Calculated properties

crystal, symmetry, case, functional, remark, result, observed
2H-CdI2, -, -, PBEsol+D3(BJ), -, orientationally averaged effective hole mass (harmonic average) 0.605 m_0, -
ordered SnS1.75Se0.25, R3m, "substitutional gallium impurity at the tin site (next to 6 S), site fraction 1/8", PBEsol, doubtful, net spin magnetisation per cell 0.409 μ_B; highest spin magnetic moment among all atomic sites 0.055 μ_B, -
NbVO4, F222, -, LDA, -, volume per atom 11.6 Å³ per atom, -
MgCd2O3, Cm, -, r2SCAN, -, density 5.551 g cm⁻³; mean distance to the closest neighbouring atom 2.062 Å; unit-cell parameter a 12.81 Å; cell parameter along the b axis 3.462 Å; c-axis length 8.296 Å; lattice angle β of the conventional cell 104.9 degrees, -
BiSbS3, C2/m, "sheet, 2 layers", PBE+D3(BJ), -, electron effective mass 0.15 m_0, -
(110)-oriented YSc4N5 surface, I4/m, 10.2-Å-thick slab, LAK, -, calculated Eg^dir 1.110 eV, -
Sc4O3S3, R32, "neutral oxygen-site vacancy, calculated in a cell of 30 atoms", PBE0, -, calculated HOMO-LUMO gap 1.682 eV, -
(100)-oriented AlSb surface, Cmcm, 10.9-Å-thick slab, PBE+D4+SOC, -, work function 4.41 eV, "AlSb (zincblende, F-43m): work function 4.86 eV"
(100)-oriented AuIn4 surface, C2/m, 6.0-Å-thick slab, PBEsol, -, E_surf 0.52 J m-2, -
ordered Si0.5Ge0.5O2, I-4m2, -, PBE, -, volume per atom 19.2 Å³ per atom, -
(11-20)-oriented Li2Zn surface, R3m, 7.1-Å-thick slab, PBE, -, calculated VBM–CBM gap 0.00 eV, -
Mg3Zn4O7, R3m, -, PBEsol, -, unit-cell parameter a 3.231 Å; c-axis length 55.12 Å, -
Ba2CaWO6, I4/m, -, PBEsol, -, E_f -2.90 eV atom⁻¹, -
ordered BeSe0.25S0.75, P-43m, -, PBE, -, volume per atom 15.2 Å³ per atom, -
ScInGa2O6, R3, -, PBEsol, -, calculated largest gap near EF 2.865 eV; calculated HOMO-LUMO gap 2.865 eV, -
PbBr2, Cmce, "ultrathin sheet, 2-layer", LAK, -, electron affinity 4.03 eV, -
Sc3In5BAl3N12, P31m, -, r²SCAN+D3(BJ)-ATM, -, E_f -0.89 eV atom⁻¹, -
β-PbO, -, "ultrathin sheet, 3-layer", PBE+D3(BJ), -, IP 4.68 eV, -
Au2As3, C2/m, -, PET-OMat-S (machine-learned potential), -, Hill shear modulus 17.80 GPa; VRH Young's modulus 48.74 GPa; frequency of the highest optical mode at Γ in the computed cell 248.3 cm-1; ν (Hill average) 0.369; polycrystalline P-wave velocity 3.108 km s⁻¹; aggregate shear-wave velocity VS 1.415 km s⁻¹, -
CoPt2Ni, P2/m, "neutral platinum-site vacancy (site 1 of 2), calculated in a cell of 32 atoms", optB88-vdW, -, density of electronic states g(E) within roughly 0.4 eV on either side of the Fermi level 1.384 states/eV per atom; spin polarisation in the vicinity of the Fermi level -44.33 %; net spin magnetisation per cell 25.36 μ_B; highest spin magnetic moment among all atomic sites 1.860 μ_B, -
ZrSnS2Se2, Pm, "sheet, 2 layers", r2SCAN, doubtful, IP 6.41 eV, -
SnGeSi2O8, Cmmm, "neutral oxygen-site vacancy (next to 1 Ge and 2 Si), calculated in a cell of 24 atoms", PBE+D3(BJ), -, calculated largest gap near EF 2.695 eV; calculated HOMO-LUMO gap 2.695 eV, -
Co2ZrSi2, I4/mmm, -, LDA, -, volume per atom 12.8 Å³ per atom, -
B2 LiPd, -, -, PBE, -, volume per atom 13.5 Å³ per atom, volume 13.31 Å³/atom (diffraction)